Relaxed structures from a DFT study of interstitial P in LiTaO3 (R3c)

They can include metastable forms and reference structures, such as a clean host or a free molecule. Learned potentials proposed many of the starting structures, and made any amorphous part.

A periodic cell (Li16O48PTa16, charge +3), relaxed in r2SCAN with forces of up to 0.50 eV/Å left:
81
Lattice="5.1374 -8.8982 0 -5.1374 -8.8982 0 -5.1374 -2.9661 -9.201" pbc="T T T"
Li -7.662 -16.255 -9.173
Li -2.64 -16.306 -9.175
Li -5.108 -11.928 -9.178
Ta -5.162 -6.014 -8.55
Ta -7.633 -10.366 -8.545
Ta -2.628 -10.325 -8.544
Ta -5.14 -14.83 -8.436
O -4.233 -19.356 -7.511
O -4.089 -16.115 -7.501
O -6.778 -15.096 -7.505
O -1.602 -14.983 -7.474
O -4.548 -13.276 -7.507
O -1.675 -11.782 -7.506
O -6.773 -11.691 -7.472
O -4.24 -10.582 -7.52
O -1.9 -8.911 -7.481
O -7.045 -8.832 -7.521
O -4.13 -7.278 -7.518
O -4.37 -4.457 -7.509
Li -5.121 -17.648 -6.903
Li -7.589 -13.437 -6.893
Li -2.704 -13.407 -6.902
Li -5.136 -8.898 -6.891
Ta 0 -11.867 -6.72
Ta -2.515 -16.334 -6.191
Ta -5.152 -11.813 -6.188
Ta -2.61 -7.455 -6.192
O -3.575 -17.596 -5.217
O -3.167 -14.736 -5.246
O -6.198 -13.173 -5.242
O -3.529 -12.09 -5.21
O -5.824 -10.319 -5.208
O -3.565 -8.779 -5.207
O -0.91 -7.68 -5.238
O -6.033 -7.591 -5.197
O -3.178 -5.899 -5.224
O -0.834 -12.995 -5.029
O 1.393 -12.019 -5.029
O -0.564 -10.575 -5.029
Li -5.137 -14.827 -4.806
Li -2.611 -10.408 -4.537
Li 2.565 -10.331 -4.539
Li -5.09 -5.953 -4.537
P -0.005 -11.858 -4.136
Ta -5.139 -8.899 -3.902
Ta -2.705 -13.394 -3.842
Ta 0.031 -8.758 -3.84
Ta -2.467 -4.547 -3.842
O -1.583 -14.622 -2.898
O 1.016 -13.73 -2.912
O -4.313 -13.526 -2.882
O -2.111 -11.813 -2.915
O 1.104 -10.058 -2.913
O -1.598 -9.113 -2.901
O 0.723 -7.298 -2.885
O -1.536 -5.871 -2.889
O -1.957 -2.956 -2.904
O -1.583 -18.008 -2.842
O -4.161 -10.17 -2.848
O -4.524 -7.419 -2.847
Li -2.5 -16.328 -2.302
Li -5.159 -11.798 -2.312
Li -2.613 -7.464 -2.307
Li -0.004 -11.864 -1.881
Ta -0.005 -14.826 -1.562
Ta -2.561 -10.389 -1.572
Ta 2.559 -10.39 -1.569
Ta -0.001 -5.935 -1.565
Li -5.14 -8.9 -0.979
O -1.027 -16.163 -0.615
O -0.625 -13.28 -0.617
O -3.577 -11.701 -0.591
O 1.537 -11.699 -0.616
O -0.918 -10.614 -0.612
O -3.204 -8.829 -0.617
O 1.927 -8.849 -0.594
O -0.961 -7.282 -0.583
O -3.491 -6.138 -0.588
O 1.645 -6.088 -0.58
O -0.69 -4.431 -0.584
O -0.91 -1.708 -0.608

A periodic cell (Li16O48PTa16, charge +4, atomic moments summing to 0.8 μB), relaxed in r2SCAN with forces of up to 0.27 eV/Å left:
81
Lattice="5.1374 -8.8982 0 -5.1374 -8.8982 0 -5.1374 -2.9661 -9.201" pbc="T T T"
Li -2.557 -16.252 -9.161
Li -2.58 -7.423 -9.149
P -5.055 -17.945 -8.746
Ta -5.12 -14.74 -8.468
Ta -7.556 -10.444 -8.504
Ta -2.711 -10.41 -8.459
Ta -5.142 -5.912 -8.509
O -4.323 -19.285 -7.693
O -4.127 -16.178 -7.546
O -6.754 -15.049 -7.526
O -1.611 -15.043 -7.478
O -4.462 -13.27 -7.498
O -6.738 -11.766 -7.477
O -1.612 -11.659 -7.506
O -4.311 -10.547 -7.5
O -7.075 -8.884 -7.514
O -1.934 -8.864 -7.53
O -4.143 -7.192 -7.474
O -4.537 -4.348 -7.53
Li -2.538 -13.366 -6.937
Li -5.158 -8.813 -6.898
Li -2.639 -4.49 -6.938
Li -0.038 -8.798 -6.447
Ta -2.586 -16.329 -6.184
Ta -5.158 -11.855 -6.19
Ta -0.054 -11.835 -6.188
Ta -2.561 -7.41 -6.188
Li -5.15 -5.933 -5.508
O -3.504 -3.129 -5.279
O -3.605 -17.607 -5.195
O -3.217 -14.761 -5.249
O -6.113 -13.197 -5.202
O -1.02 -13.154 -5.236
O -3.506 -12.014 -5.212
O -5.813 -10.35 -5.195
O -0.631 -10.289 -5.22
O -3.582 -8.722 -5.221
O -6.065 -7.635 -5.226
O -0.94 -7.617 -5.185
O -3.209 -5.849 -5.245
Li 2.505 -10.357 -4.585
Li -2.544 -10.314 -4.587
Li 0.015 -5.973 -4.606
Ta -2.658 -13.271 -3.971
Ta -2.51 -4.407 -3.98
Ta -5.166 -8.959 -3.948
Ta -0.013 -8.881 -3.828
O 0.872 -13.39 -2.961
O -1.938 -2.874 -2.958
O -1.609 -17.953 -2.891
O -1.698 -14.735 -2.938
O -4.259 -13.527 -2.942
O -1.926 -11.867 -2.91
O -4.129 -10.221 -2.922
O 1.025 -10.163 -2.878
O -1.644 -9.144 -2.881
O -4.403 -7.385 -2.915
O 0.58 -7.324 -2.895
O -1.649 -5.711 -2.88
Li -0.021 -11.692 -2.35
Li -2.482 -7.461 -2.399
Li 2.433 -7.479 -2.342
Li -0.026 -2.93 -2.295
Ta -0.035 -14.774 -2.141
Ta -2.625 -10.413 -1.592
Ta 2.608 -10.405 -1.601
Ta 0.002 -5.839 -1.612
O -0.918 -10.7 -0.65
O 1.994 -8.785 -0.651
O -3.576 -11.74 -0.616
O 1.576 -11.672 -0.6
O -3.187 -8.87 -0.591
O -1.061 -7.225 -0.648
O 1.609 -6.128 -0.603
O -0.679 -4.369 -0.613
O -0.896 -1.675 -0.632
O -0.801 -16.002 -0.431
O 1.422 -14.98 -0.45
O -0.539 -13.618 -0.42
Li 0.021 -8.928 -0.312
Li 0.026 -0.052 -0.007

A periodic cell (Li38O114PTa38, charge +1), relaxed in r2SCAN with forces of up to 0.11 eV/Å left:
191
Lattice="7.706 10.3812 4.6005 12.8434 -1.483 -4.6005 -5.1374 11.8642 -4.6005" pbc="T T T"
Li 7.731 10.399 -9.18
O 8.375 8.954 -7.536
O 6.138 10.558 -7.504
O 8.644 11.658 -7.55
Li 7.705 13.346 -7.023
Li 5.118 8.926 -6.865
Li 10.289 8.88 -6.869
Ta 10.374 14.904 -6.265
Ta 10.273 5.935 -6.172
Ta 7.753 10.345 -6.215
Ta 2.547 10.368 -6.186
O 7.049 14.603 -5.435
O 4.21 10.125 -5.256
O 7.149 11.917 -5.275
O 4.261 13.271 -5.284
O 9.465 13.434 -5.256
O 12.21 3.016 -5.221
O 9.283 4.6 -5.21
O 6.791 5.719 -5.203
O 11.932 5.724 -5.235
O 4.486 7.454 -5.198
O 9.626 7.456 -5.212
O 1.558 9.043 -5.227
O 11.834 9.034 -5.204
O 6.712 9.081 -5.206
O -0.929 10.163 -5.225
O 9.383 10.16 -5.227
O 1.9 11.884 -5.203
O 12.226 11.908 -5.201
O 11.94 14.643 -5.218
O 9.652 16.348 -5.233
O 11.847 17.97 -5.224
Li 5.323 11.578 -4.729
Li 10.284 2.949 -4.589
Li 2.556 7.404 -4.573
Li 7.705 7.411 -4.557
Li 12.836 7.406 -4.56
Li -0.022 11.841 -4.552
Li 10.387 11.776 -4.554
Li 7.743 16.33 -4.593
Li 12.834 16.324 -4.558
Ta 7.985 13.344 -4.076
P 4.905 14.071 -3.958
Ta 10.269 0 -3.877
Ta 7.736 4.44 -3.857
Ta 12.912 4.463 -3.916
Ta -0.012 8.888 -3.887
Ta 5.126 8.864 -3.891
Ta 10.274 8.889 -3.867
Ta -2.542 13.347 -3.881
Ta 12.84 13.348 -3.852
Ta 10.293 17.791 -3.885
Ta 15.393 17.785 -3.878
Ta 2.512 13.282 -3.848
O 6.005 13.14 -3.237
O 10.922 1.557 -2.962
O 13.883 3.12 -2.96
O 5.757 10.459 -2.965
O -1.878 14.9 -2.96
O 8.332 14.855 -2.959
O 8.623 -0.2 -2.913
O 5.779 1.528 -2.938
O 3.586 3.13 -2.904
O 8.756 3.136 -2.888
O 6.08 4.234 -2.907
O 11.254 4.308 -2.909
O 3.211 5.986 -2.929
O 8.341 6 -2.919
O 13.505 6 -2.936
O 1 7.568 -2.933
O 6.128 7.574 -2.906
O 11.271 7.564 -2.908
O -1.659 8.674 -2.927
O 3.476 8.711 -2.928
O 8.614 8.7 -2.924
O 13.736 8.708 -2.906
O 0.622 10.405 -2.908
O 10.912 10.43 -2.922
O 16.047 10.44 -2.93
O 3.49 11.948 -2.857
O -1.576 12.017 -2.902
O 8.697 12.011 -2.931
O 13.82 12.024 -2.88
O 0.872 13.09 -2.901
O 11.169 13.144 -2.919
O 16.319 13.129 -2.922
O 13.477 14.885 -2.891
O 2.703 14.997 -2.887
O 6.117 16.482 -2.92
O 11.281 16.479 -2.911
O 16.405 16.477 -2.909
O 3.477 17.581 -2.912
O 8.626 17.574 -2.941
O 13.767 17.614 -2.877
O 10.911 19.33 -2.934
O 0.84 16.629 -2.759
Li 7.698 1.495 -2.321
Li -0.001 5.93 -2.282
Li 5.132 5.922 -2.27
Li 10.257 5.96 -2.266
Li 15.4 5.977 -2.259
Li 2.507 10.338 -2.256
Li 7.689 10.397 -2.296
Li 7.687 19.267 -2.279
Li 12.823 10.381 -2.245
Li 0.049 14.822 -2.245
Li 10.297 14.844 -2.234
Li 15.408 14.827 -2.247
Li 5.173 15.124 -1.87
Ta 0.015 2.964 -1.577
Ta 5.167 2.955 -1.575
Ta 10.422 3.058 -1.638
Ta 2.573 7.439 -1.601
Ta 7.711 7.441 -1.575
Ta 12.832 7.404 -1.561
Ta 17.992 7.437 -1.573
Ta -0.009 11.843 -1.558
Ta 5.075 11.782 -1.56
Ta 10.275 11.868 -1.567
Ta 15.397 11.851 -1.562
Ta 7.728 16.32 -1.596
Ta 12.86 16.303 -1.564
Ta 5.128 20.756 -1.577
Ta 2.503 16.341 -1.543
O 6.855 2.691 -0.687
O 9.609 4.596 -0.716
O 4.217 7.241 -0.654
O 6.771 11.684 -0.68
O 4.527 13.42 -0.7
O 1.946 0.059 -0.63
O 4.16 1.636 -0.618
O 1.66 2.757 -0.632
O 4.544 4.498 -0.612
O 1.585 6.09 -0.641
O 6.723 6.1 -0.595
O 11.844 6.087 -0.606
O 14.487 7.199 -0.625
O 9.349 7.259 -0.609
O 12.192 8.945 -0.619
O 1.924 8.956 -0.618
O 7.041 8.967 -0.632
O 17.33 8.964 -0.618
O 4.158 10.517 -0.575
O 9.261 10.548 -0.622
O 14.405 10.524 -0.612
O 19.554 10.55 -0.615
O 1.651 11.646 -0.616
O 11.918 11.656 -0.618
O 17.056 11.653 -0.627
O 9.627 13.397 -0.617
O 14.783 13.39 -0.599
O 6.681 15.012 -0.637
O 11.838 14.989 -0.611
O 4.18 16.116 -0.599
O 9.355 16.093 -0.635
O 7.058 17.834 -0.639
O 1.86 17.914 -0.594
O 4.12 19.441 -0.623
O 1.645 20.594 -0.606
O 1.559 15.019 -0.517
Li 2.601 4.446 -0.01
Li 7.716 4.433 -0.002
Li 10.27 8.919 0.047
Li 15.409 8.888 0.036
Li 12.852 13.348 0.042
Li 2.568 13.354 0.029
Li 7.696 13.361 0.013
Li 5.124 17.786 0.026
Li 5.143 8.89 0.075
Ta 10.243 5.941 0.71
Ta 5.154 5.983 0.699
Ta 7.695 10.396 0.713
Ta 12.831 10.372 0.728
Ta 10.283 14.82 0.735
Ta 2.525 10.381 0.759
Ta 5.128 14.82 0.764
O 3.448 5.795 1.634
O 5.777 7.54 1.642
O 10.9 7.472 1.671
O 13.837 9.046 1.681
O 3.551 9.079 1.703
O 8.688 9.081 1.68
O 6.049 10.214 1.678
O 11.187 10.174 1.676
O 8.345 11.928 1.661
O 6.13 13.495 1.681
O 8.623 14.629 1.673
O 5.777 16.35 1.684
Li 7.694 7.438 2.321
Li 10.28 11.863 2.335
Li 5.122 11.87 2.351

A periodic cell (Li38O114PTa38, charge -2, atomic moments summing to 0.7 μB), relaxed in r2SCAN with forces of up to 0.16 eV/Å left:
191
Lattice="7.706 10.3812 4.6005 12.8434 -1.483 -4.6005 -5.1374 11.8642 -4.6005" pbc="T T T"
O 8.688 11.553 -7.554
O 8.315 8.886 -7.508
O 6.11 10.562 -7.456
Li 5.102 8.906 -6.869
Li 10.276 8.904 -6.872
Ta 10.278 5.968 -6.186
Ta 2.568 10.405 -6.224
Ta 7.696 10.368 -6.176
Ta 10.224 14.798 -6.187
Li 5.106 11.915 -5.749
O 12.216 3.245 -5.381
O -0.905 10.146 -5.252
O 11.764 17.874 -5.255
O 9.282 4.623 -5.225
O 6.779 5.731 -5.242
O 11.903 5.822 -5.202
O 4.492 7.464 -5.212
O 9.589 7.486 -5.239
O 6.707 9.048 -5.198
O 1.554 9.051 -5.233
O 11.812 9.062 -5.228
O 4.223 10.166 -5.245
O 9.347 10.185 -5.216
O 1.907 11.895 -5.205
O 7.051 11.903 -5.235
O 12.173 11.911 -5.222
O 9.263 13.486 -5.202
O 6.746 14.648 -5.169
O 11.889 14.614 -5.233
O 9.574 16.33 -5.245
O 4.087 13.545 -5.143
Li 10.319 2.984 -4.653
Li 2.572 7.438 -4.595
Li 12.829 7.445 -4.561
Li -0.005 11.846 -4.557
Li 10.259 11.871 -4.554
Li 7.673 16.312 -4.552
Li 12.797 16.282 -4.584
O 12.034 0.951 -4.488
Li 7.678 7.412 -4.53
Li -4.737 11.575 -4.339
Ta 10.353 -0.066 -4.1
Ta 12.829 4.443 -3.934
Ta 7.716 4.473 -3.883
Ta 0.016 8.899 -3.903
Ta 5.139 8.949 -3.872
Ta 10.252 8.903 -3.88
Ta 2.571 13.315 -3.876
Ta 7.652 13.337 -3.899
Ta -2.529 13.367 -3.934
Ta 12.822 13.353 -3.884
Ta 15.363 17.723 -3.89
Ta 10.255 17.766 -3.895
O 3.588 3.141 -2.956
O 13.811 3.101 -2.965
O 8.582 17.571 -2.959
O 8.647 -0.273 -2.901
O 5.79 1.531 -2.947
O 8.67 3.149 -2.909
O 11.185 4.179 -2.947
O 6.057 4.255 -2.937
O 3.24 6.008 -2.946
O 8.341 5.999 -2.935
O 13.454 5.99 -2.936
O 1.002 7.571 -2.927
O 6.126 7.593 -2.92
O 11.238 7.572 -2.922
O -1.666 8.709 -2.949
O 3.484 8.727 -2.928
O 8.609 8.703 -2.917
O 13.715 8.699 -2.933
O 0.637 10.421 -2.924
O 10.894 10.43 -2.912
O 16.031 10.423 -2.935
O -1.549 12.019 -2.95
O 8.67 12.021 -2.907
O 13.833 12.029 -2.922
O 0.896 13.148 -2.915
O 11.181 13.13 -2.939
O 16.336 13.148 -2.912
O -1.925 14.868 -2.918
O 3.207 14.857 -2.901
O 8.33 14.864 -2.932
O 13.475 14.88 -2.936
O 0.983 16.443 -2.937
O 11.251 16.442 -2.926
O 16.386 16.44 -2.92
O 6.113 16.477 -2.931
O 3.451 17.604 -2.916
O 13.72 17.592 -2.92
O 10.877 19.259 -2.893
O 5.807 10.399 -2.832
O 3.499 12.009 -2.837
O 6.063 13.159 -2.845
O 10.667 1.383 -2.654
Li 12.736 1.389 -2.713
Li 7.751 1.45 -2.411
Li 5.143 5.944 -2.269
Li 10.244 5.92 -2.258
Li 15.358 5.865 -2.276
Li -0.022 5.956 -2.31
Li 12.812 10.384 -2.281
Li -0.017 14.821 -2.263
Li 5.139 14.845 -2.281
Li 10.25 14.802 -2.275
Li 7.709 19.266 -2.274
Li 2.526 10.375 -2.235
Li 15.396 14.818 -2.245
Li 7.708 10.372 -2.141
Ta 10.268 2.944 -1.593
Ta 0.056 3.042 -1.628
Ta 5.167 2.973 -1.596
Ta 2.582 7.423 -1.603
Ta 12.815 7.395 -1.592
Ta 17.885 7.393 -1.578
Ta 7.674 7.457 -1.551
Ta -0.022 11.875 -1.591
Ta 5.105 11.868 -1.613
Ta 10.229 11.866 -1.577
Ta 15.4 11.863 -1.591
Ta 2.541 16.283 -1.61
Ta 7.713 16.313 -1.599
Ta 12.828 16.328 -1.578
Ta 5.152 20.715 -1.622
O 1.738 2.784 -0.683
O 4.476 4.497 -0.656
O 9.648 13.457 -0.693
O 6.685 15.004 -0.654
O 4.211 16.131 -0.655
O 9.367 16.135 -0.655
O 2.043 0.018 -0.626
O 4.181 1.631 -0.642
O 6.768 2.771 -0.6
O 9.577 4.519 -0.623
O 1.611 6.134 -0.595
O 6.684 6.092 -0.626
O 11.803 6.08 -0.642
O 4.221 7.224 -0.631
O 9.337 7.221 -0.622
O 14.439 7.192 -0.606
O 12.177 8.947 -0.634
O 1.908 8.959 -0.648
O 7.09 8.962 -0.584
O 14.392 10.543 -0.633
O 4.101 10.557 -0.59
O 9.23 10.581 -0.593
O 1.61 11.649 -0.611
O 11.903 11.661 -0.631
O 17.033 11.661 -0.593
O 4.478 13.379 -0.569
O 14.77 13.398 -0.636
O 1.549 14.966 -0.63
O 11.859 14.984 -0.633
O 1.893 17.773 -0.59
O 7.053 17.834 -0.63
O 4.099 19.456 -0.62
O 1.547 20.387 -0.635
O 17.127 8.786 -0.505
O 6.683 11.662 -0.493
Li 7.681 4.449 -0.006
Li 2.582 4.48 0.013
Li 5.163 8.91 -0.01
Li 10.213 8.913 0.016
Li 2.541 13.324 0.021
Li 12.845 13.348 0.021
Li 7.723 13.37 0.001
Li 5.141 17.821 0.039
Li 15.315 8.886 0.086
Ta 5.108 5.916 0.715
Ta 10.228 5.901 0.697
Ta 2.531 10.349 0.717
Ta 12.814 10.385 0.694
Ta 10.298 14.846 0.699
Ta 5.118 14.894 0.689
Ta 7.686 10.495 0.87
O 8.56 12.132 1.441
O 5.84 10.007 1.522
O 3.453 5.692 1.648
Li 5.124 11.95 1.576
O 6.185 13.638 1.636
O 8.66 14.732 1.64
O 5.763 16.425 1.648
O 5.728 7.394 1.708
O 10.918 7.448 1.656
O 3.452 8.998 1.705
O 8.708 9.071 1.678
O 13.833 9.056 1.653
O 11.189 10.173 1.663
Li 7.647 7.443 2.325
Li 10.307 11.9 2.294
P 6.913 11.235 3.3

A periodic cell (Li38O114PTa38, charge +2, atomic moments summing to 0.7 μB), relaxed in r2SCAN:
191
Lattice="7.706 10.3812 4.6005 12.8434 -1.483 -4.6005 -5.1374 11.8642 -4.6005" pbc="T T T"
Li 7.713 10.385 -9.184
O 8.632 11.644 -7.552
O 8.366 8.933 -7.54
O 6.137 10.54 -7.51
Li 7.696 13.318 -7.006
Li 5.138 8.891 -6.872
Li 10.264 8.857 -6.865
Ta 10.37 14.899 -6.265
Ta 10.273 5.917 -6.166
Ta 2.564 10.344 -6.195
Ta 7.745 10.338 -6.215
O 7.003 14.582 -5.389
O 7.16 11.91 -5.284
O 9.473 13.418 -5.265
O 12.209 3.007 -5.214
O 9.285 4.583 -5.201
O 6.791 5.702 -5.204
O 11.937 5.709 -5.236
O 4.488 7.449 -5.213
O 9.618 7.435 -5.204
O 11.827 8.996 -5.196
O 1.562 9.051 -5.215
O 6.703 9.069 -5.211
O -0.942 10.144 -5.224
O 4.212 10.146 -5.24
O 9.379 10.133 -5.234
O 1.904 11.893 -5.217
O 12.204 11.877 -5.191
O 11.95 14.624 -5.24
O 9.646 16.334 -5.225
O 11.841 17.954 -5.232
O 4.271 13.435 -5.02
Li 5.309 11.628 -4.671
Li 10.285 2.932 -4.643
Li 2.56 7.398 -4.577
Li 7.699 7.394 -4.566
Li 10.381 11.736 -4.58
Li -0.078 11.796 -4.585
Li 7.741 16.33 -4.569
Li 12.832 7.382 -4.549
Li 12.83 16.318 -4.539
Ta 8.019 13.321 -4.069
Ta 10.26 -0.018 -3.873
Ta 7.722 4.438 -3.861
Ta 12.944 4.456 -3.937
Ta -0.015 8.883 -3.876
Ta 5.133 8.86 -3.897
Ta 10.253 8.87 -3.856
Ta -2.553 13.331 -3.878
Ta 12.838 13.333 -3.857
Ta 10.299 17.779 -3.891
Ta 15.402 17.771 -3.878
Ta 2.357 13.269 -3.841
P 5.109 14.193 -3.835
O 6.07 13.061 -3.235
O 5.736 10.445 -2.953
O 8.334 14.842 -2.955
O -1.895 14.89 -2.965
O 8.622 -0.191 -2.893
O 5.767 1.521 -2.94
O 10.893 1.539 -2.918
O 3.571 3.113 -2.911
O 8.739 3.119 -2.867
O 13.872 3.111 -2.942
O 6.075 4.219 -2.912
O 11.244 4.307 -2.922
O 3.211 5.974 -2.929
O 8.342 5.985 -2.917
O 13.505 5.988 -2.939
O 1.002 7.567 -2.922
O 6.127 7.562 -2.915
O 11.265 7.555 -2.906
O -1.657 8.67 -2.917
O 3.473 8.702 -2.929
O 8.595 8.695 -2.92
O 13.733 8.698 -2.909
O 0.623 10.427 -2.924
O 10.91 10.413 -2.925
O 16.046 10.427 -2.934
O -1.605 11.992 -2.893
O 8.716 11.982 -2.935
O 13.828 12.013 -2.894
O 3.493 12.057 -2.856
O 0.767 13.123 -2.916
O 11.184 13.139 -2.914
O 16.314 13.122 -2.918
O 2.922 14.886 -2.933
O 13.489 14.867 -2.904
O 0.921 16.52 -2.871
O 11.293 16.463 -2.923
O 16.408 16.465 -2.91
O 6.17 16.566 -2.903
O 3.486 17.546 -2.917
O 8.651 17.573 -2.926
O 13.768 17.586 -2.897
O 10.92 19.325 -2.93
Li 7.649 1.488 -2.324
Li -0.008 5.925 -2.299
Li 5.134 5.902 -2.287
Li 10.253 5.981 -2.267
Li 15.411 5.976 -2.262
Li 2.514 10.363 -2.254
Li 7.67 10.395 -2.284
Li 15.409 14.814 -2.251
Li 7.682 19.267 -2.276
Li 12.822 10.371 -2.244
Li -0.031 14.825 -2.218
Li 10.297 14.83 -2.229
Li 5.152 15.281 -1.86
Ta 10.409 3.099 -1.7
Ta 5.127 2.948 -1.591
Ta 0.01 2.952 -1.573
Ta 2.588 7.441 -1.61
Ta 7.698 7.433 -1.579
Ta 12.831 7.396 -1.562
Ta 17.991 7.425 -1.577
Ta 5.073 11.796 -1.557
Ta 15.397 11.84 -1.562
Ta 10.281 11.854 -1.565
Ta 2.491 16.32 -1.557
Ta 7.739 16.325 -1.587
Ta 12.856 16.29 -1.569
Ta 5.116 20.751 -1.58
Ta -0.048 11.804 -1.536
O 6.815 2.69 -0.669
O 9.62 4.564 -0.685
O 6.766 11.675 -0.678
O 4.528 13.415 -0.674
O 1.93 0.048 -0.629
O 4.146 1.616 -0.623
O 1.656 2.746 -0.634
O 4.52 4.491 -0.63
O 1.599 6.078 -0.636
O 6.717 6.082 -0.61
O 11.838 6.078 -0.618
O 4.224 7.221 -0.645
O 14.488 7.186 -0.625
O 9.344 7.253 -0.617
O 1.924 8.943 -0.62
O 12.192 8.932 -0.616
O 17.326 8.945 -0.609
O 7.031 8.953 -0.628
O 4.137 10.52 -0.599
O 9.259 10.542 -0.617
O 14.404 10.514 -0.615
O 19.545 10.548 -0.604
O 1.635 11.637 -0.632
O 11.924 11.639 -0.624
O 17.056 11.637 -0.626
O 9.628 13.387 -0.624
O 14.785 13.377 -0.596
O 1.543 14.972 -0.593
O 6.668 15.027 -0.643
O 11.844 14.976 -0.612
O 4.144 16.123 -0.578
O 9.374 16.086 -0.635
O 7.074 17.832 -0.618
O 1.866 17.865 -0.615
O 4.109 19.421 -0.636
O 1.639 20.564 -0.611
Li 2.606 4.409 -0.023
Li 7.699 4.407 0.021
Li 10.269 8.919 0.048
Li 15.398 8.877 0.027
Li 2.565 13.338 0.024
Li 12.854 13.331 0.033
Li 7.69 13.356 0.002
Li 5.127 17.784 0.044
Li 5.13 8.889 0.072
Ta 5.169 5.962 0.685
Ta 10.245 5.962 0.704
Ta 7.692 10.387 0.712
Ta 12.83 10.359 0.73
Ta 10.272 14.817 0.729
Ta 2.522 10.372 0.754
Ta 5.121 14.806 0.767
O 3.479 5.77 1.649
O 5.782 7.49 1.659
O 10.895 7.49 1.659
O 13.842 9.04 1.684
O 3.555 9.067 1.687
O 8.679 9.072 1.681
O 6.039 10.192 1.674
O 11.183 10.168 1.678
O 8.332 11.918 1.665
O 6.127 13.492 1.686
O 8.619 14.622 1.673
O 5.773 16.344 1.684
Li 7.7 7.415 2.337
Li 10.261 11.845 2.333
Li 5.121 11.859 2.35
